{"formula": "Ag3Tl2BiO6", "sg": "C2/m", "case": "+1.6% biaxial strain in the (100) plane, other dimensions held", "xc": "DFT-PBEsol", "E(ε) − E(0) [meV/atom]": 6.533, "average in-plane stress (tensile positive) [GPa]": 3.752}
{"formula": "Al₅Pt₄Ir", "sg": "P4/m", "xc": "DFT-PBEsol", "B0 [GPa]": 207}
{"formula": "HfSc₂N₂", "sg": "Immm", "xc": "PET-OMat-S (machine-learned potential)", "enthalpy of formation [eV per atom]": -1.57}
{"formula": "IrYPO", "sg": "P4/nmm", "xc": "SevenNet-l3i5 (machine-learned potential)", "G_VRH [GPa]": 48.85, "VRH Young's modulus [GPa]": 127.9, "C11 [GPa]": 215.9, "C12 [GPa]": 105.4, "C13 [GPa]": 76.28, "C33 [GPa]": 119.0}
{"formula": "Ni₄ScHfSi₄", "sg": "Cmmm", "xc": "PET-OMAD-S (machine-learned potential)", "B0 [GPa]": 162}
{"formula": "MgInNO", "sg": "Pmc21", "xc": "DFT (LDA)", "enthalpy of formation [eV per atom]": -1.47}
{"formula": "SrCaPtAu", "sg": "C2", "xc": "DFT-PBEsol", "average DOS within approximately ±0.4 eV of the Fermi level [states/eV per atom]": 0.378}
{"formula": "Al2CO", "sg": "P-4m2", "xc": "DFT-PBEsol", "electron effective mass m* [m0]": 0.26}
{"formula": "anti-CdCl2-type Y₂C", "case": "under biaxial strain of +0.8% in the (0001) plane", "xc": "DFT-PBEsol", "average DOS within approximately ±0.2 eV of the Fermi level [states/eV per atom]": 0.953, "mean magnitude of the group velocity on the Fermi surface [10⁵ m/s]": 2.197, "E(ε) − E(0) [meV/atom]": 1.687, "average in-plane stress (tensile positive) [GPa]": 1.453}
{"formula": "W3S8O", "sg": "Cmmm", "xc": "DFT-HSE06", "remark": "doubtful: the cell and its end members may not have kept one structure", "formation energy referenced to the P6/mmm phases of WO₃ and WS₃ [meV/atom]": 200.1}
{"formula": "NiAlGe", "sg": "F-43m", "case": "at 8 GPa", "xc": "PET-OMAD-S (machine-learned potential)", "min. optical phonon freq. at Γ (imag. as negative) [cm⁻¹]": 238.8}
{"formula": "zinc blende BeS", "sg": "F4̄3m", "case": "under biaxial strain of +3% in the (001) plane", "xc": "DFT-HSE06", "calculated direct gap Eg,dir [eV]": 6.488}
{"formula": "NbTi₂C", "sg": "C2/m", "xc": "MACE-MPA-0 (machine-learned potential)", "G_VRH [GPa]": 69.13, "VRH Young's modulus [GPa]": 181.6, "Poisson's ratio νH in the Hill approximation": 0.313, "longitudinal sound velocity vl (polycrystalline) [km s⁻¹]": 6.615, "transverse sound velocity vt of the polycrystalline aggregate [km s⁻¹]": 3.449, "Debye temperature ΘD from the average sound velocity [K]": 473.0}
{"formula": "CuAu₂Pt", "sg": "Cmmm", "xc": "DFT-HSE06", "calculated band gap [eV]": 0.00}
{"formula": "2H-NiBaO₃", "sg": "P6₃/mmc", "xc": "SevenNet-0 (machine-learned potential)", "cell volume per atom [Å³ per atom]": 13.6, "observed": "volume 13.20 Å³/atom (diffraction)"}
{"formula": "CuHg2GaSe3S", "sg": "P1", "xc": "DFT-HSE06", "remark": "doubtful: it includes the strain energy of another functional's geometry", "formation energy referenced to the I4̄ phases of CuHg₂GaSe₄ and CuHg₂GaS₄ [meV/atom]": 2.385}
{"formula": "Nb₂ZrSi₂C₅", "sg": "P3m1", "xc": "PBEsol+DMFT", "largest screened d-shell local moment in the paramagnetic phase [μ_B]": 0.085, "maximum short-time (τ = 0) d-shell moment [μ_B]": 1.618, "quasiparticle mass renormalization": 1.045}
{"formula": "Bi₂Ba₆SbBr₃", "sg": "C2/m", "xc": "DFT-PBEsol", "remark": "doubtful", "hole effective mass (harmonic mean over directions) [m0]": 0.456}
{"formula": "Ti3S2Se2Te2", "sg": "P3m1", "xc": "r2SCAN+D3(BJ)", "cell volume per atom [Å³ per atom]": 22.7}
{"formula": "Co₃Ni₂Pt", "sg": "P4/mmm", "case": "in the unit cell of PtNi₂Al₃", "xc": "BEEF-vdW", "average DOS within approximately ±0.2 eV of the Fermi level [states/eV per atom]": 1.667, "DOS spin polarization near EF [%]": -82.87, "highest spin moment of any atom [μ_B]": 1.923}
{"formula": "ordered Cs₀.₅Rb₀.₅HS", "sg": "Pm", "case": "under biaxial strain of -0.75% in the (100) plane", "xc": "DFT-PBEsol", "remark": "doubtful: the differences between the cells may be largely numerical noise or rounding; without LO-TO splitting", "highest phonon wavenumber at q = 0 (without LO–TO splitting) [cm⁻¹]": 2566}
{"formula": "epsilon-Ti₂N", "xc": "PBEsol+DMFT", "largest screened d-shell local moment in the paramagnetic phase [μ_B]": 0.081, "maximum short-time (τ = 0) d-shell moment [μ_B]": 1.562, "quasiparticle mass renormalization": 1.186}
{"formula": "Pt₂ZrSSe₅", "sg": "P3m1", "xc": "rVV10", "B0 [GPa]": 46}
{"formula": "scheelite-type WPbO₄", "sg": "I4₁/a", "case": "I41/a starting geometry", "xc": "DFT-r2SCAN", "remark": "without LO-TO splitting", "highest phonon wavenumber at q = 0 (without LO–TO splitting) [cm⁻¹]": 918, "observed": "highest zone-centre phonon 906 cm⁻¹ (scheelite, 300 K, Raman scattering)"}